Formula & Symmetry & Case & Functional & Remark & Result & experiment \\
\hline
Si2H2Cl4 & P21/c & at 1 GPa & HSE06+D3 & without LO-TO splitting & top zone-centre optical mode 2302 cm-1 & - \\
ScAuSn & P$\bar{6}$m2, no. 187 & - & PET-MAD-S 1.6 (machine-learned potential) & - & volume per atom 21 A^3/atom & ScAuSn (F-43m): volume 22.04 Å³/atom (diffraction) \\
Ag$_{3}$AuZn$_{2}$O$_{8}$ & P$\bar{1}$, no. 2 & - & GW (G0W0@HSE06) & - & computed smallest valence-to-conduction band gap at the same k-point 2.662 eV & - \\
Hf$_{8}$Pt & I4/mmm, no. 139 & - & GGA-PBEsol & - & formation energy -0.1 eV per atom & - \\
MgNbFeAl & F-43m & - & PBE0 & - & computed smallest valence-to-conduction band gap at the same k-point 2.240 eV & - \\
chromium silicon tritelluride (CrSiTe$_{3}$) & R$\bar{3}$, no. 148 & - & LDA & - & largest single-site spin moment (m$_{max}$) 2.852 μ_B & ordered moment 2.86 μB (layered rhombohedral, single crystal, for Cr, 2 K, dc magnetization) \\
YGe$_{2}$ & I4/mmm, no. 139 & - & MS2 & - & D(E) averaged from about 0.2 eV below to about 0.2 eV above E$_{F}$ 0.657 states/eV per atom; mean magnitude of the group velocity on the Fermi surface 5.109 10⁵ m/s; energy relative to the AlB$_{2}$-type phase 115.9 meV per atom & - \\
HfW3N2 & P4mm & - & r2SCAN+SOC & - & computed electronic band gap 0.0 eV & - \\
BaRh3Ni2 & P6/mmm & - & PET-OMat-S (machine-learned potential) & - & formation energy 0.0 eV per atom & - \\
SiC$_{2}$N$_{4}$ & Pn$\bar{3}$m, no. 224 & +1.2% biaxial strain in the (111) plane & evGW@r2SCAN & - & onset energy of strong light absorption (abs. coeff. 10/μm) 8.233 eV; reflectance at 589 nm 3.989 %; RI at 589 nm 1.499; optical constant k at λ = 589 nm 0.000; RI at 193 nm 1.707; optical constant k at λ = 193 nm 0.000 & - \\
Y$_{2}$Sc$_{3}$Ga$_{2}$N$_{7}$ & I4mm, no. 107 & - & HSE06 & - & computed electronic band gap 1.1 eV & - \\
C2H8MgN2O4S2 & P21/c & - & rVV10 & - & electron effective mass m* 0.71 mₑ & - \\